Calculated properties

| Crystal | Symmetry | Case | observed | Method | Remark | Result |
|---|---|---|---|---|---|---|
| monoclinic LaTaO4(001) surface | - | 3.8 Å slab | - | DFT-PBE | doubtful: it includes the strain energy of another functional's geometry | E_surf 0.70 J/m² |
| rocksalt SrO | - | - | a = 5.14 Å (rock salt, 298 K) | DFT (LDA) | - | a-axis length 5.060 Å |
| ordered CdS0.5Se0.5(11-20) surface | No. 156 | 4.2 Å slab | - | HSE06@PBE | - | ionization potential (IP) 6.62 eV |
| Si2SnGeO8 | Cmm2 | neutral Si vacancy (site 2 of 2), 24-atom cell, from the pure elements | - | DFT-r2SCAN | - | ΔE_f 14.59 eV |
| ordered PbTe0.75Se0.25 | - | two-dimensional crystal | - | DFT-PBE | doubtful: the cell and its end members may not have kept one structure | ΔE_mix vs. isostructural 2D PbSe and 2D PbTe 10.88 meV per atom |
| Li2PbGeSe4 | No. 82 | - | - | HSE06@PBE | - | theoretical widest DOS gap near the Fermi level E_F 1.252 eV; theoretical ε(lowest unoccupied) − ε(highest occupied) 1.252 eV |
| ordered FeGe0.5Si0.5(100) surface | No. 4 | 4.6 Å slab | - | MACE-MPA-0 (machine-learned potential) | - | E_surf 1.55 J/m² |
| Hf2VRh(110) surface | No. 123 | 6.8 Å slab | - | DFT-PBEsol | - | density of states within about 0.2 eV of the Fermi energy 1.560 states/eV per atom |
| InGaAlP3(010) surface | No. 8 | 3.9 Å slab | - | DFT-r2SCAN | - | ionization potential (IP) 5.93 eV |
| WO2 | No. 160 | two-dimensional crystal, 1 monolayer | - | DFT (LDA) | - | electron affinity χ 5.36 eV |
| NiCu2 | No. 225 | - | - | DFT (LDA) | - | a-axis length 5.318 Å |
| gamma-MoC | - | - | - | DFT-PBE | - | density of states within about 0.4 eV of the Fermi energy 0.228 states/eV per atom |
| Pt3Pd3GeSi2 | No. 38 | cadmium substitutional on palladium (Cd_Pd) (11-fold site), 11.1% Cd doping | - | DFT-PBE | - | density of states within about 0.4 eV of the Fermi energy 0.155 states/eV per atom |
| rutile (TiO2) | - | (110)-oriented surface, 6.4 Å slab | TiO2 (rutile, P42/mnm): electron affinity 4 eV (single crystal, vacuum-reduced n-type, derived using Au work function 4.9 eV, Au Schottky barrier height) | DFT (LDA) | - | electron affinity χ 5.41 eV |
| CoFe | Imma | (001) surface, 16.1 Å film | - | DFT-PBE | - | density of states within about 0.2 eV of the Fermi energy 0.740 states/eV per atom; spin polarization near the Fermi level -59.30 %; max. atomic spin moment m_s 2.888 Bohr magnetons |
| Y2H6P3F3 | P321 | neutral H vacancy, 42-atom cell | - | DFT-PBE | - | mean radial displacement of the defect's first coordination shell (positive outward) 0.141 Å; largest displacement of a host atom 0.468 Å |
| Nb3Ag | P2/m | - | - | DFT-r2SCAN | - | density of states within about 0.4 eV of the Fermi energy 0.800 states/eV per atom |
| ordered SnS1.5Se0.5 | No. 26 | two-dimensional crystal, 1 monolayer | - | PET-MAD-S 1.6+D3(BJ) (machine-learned potential) | - | formation enthalpy -0.48 eV per atom |
| Al2Ga2Te2SeS | - | two-dimensional crystal | - | revPBE+D3 | doubtful: it includes the strain energy of another functional's geometry | ΔE_mix vs. isostructural 2D Al4Te2SeS and 2D Ga4Te2SeS -19.77 meV per atom |
| In5AlP4As2 | No. 156 | silicon substitutional on arsenic (Si_As) (next to 4 In), 1 in every 8 substituted | - | DFT-r2SCAN | doubtful: the moment doesn't fit the electron count, so bands are partly filled on this k-mesh | net spin magnetisation per cell 0.556 Bohr magnetons; max. atomic spin moment m_s 0.080 Bohr magnetons |
| BaSrCd2As4O14 | No. 1 | - | - | DFT-PBE | doubtful: it includes the strain energy of another functional's geometry | formation enthalpy -1.61 eV per atom |
| TaW2(001) surface | No. 69 | 20.3 Å slab | - | DFT-r2SCAN | - | work function Φ 4.93 eV |
| alpha-Sn | - | - | volume 34.19 Å³/atom (diffraction) | WC | - | mean atomic volume 35.5 Å³ per atom |
| Li4Ag4S3O | No. 44 | - | - | DFT-PBE | - | volumetric mass density 3.868 g/cc; ⟨d_NN⟩ 2.205 Å; a-axis length 4.505 Å; lattice constant b 10.29 Å; cell length c 10.58 Å; mean interatomic distance between oxygen and its 6 nearest neighbouring atoms 2.141 Å |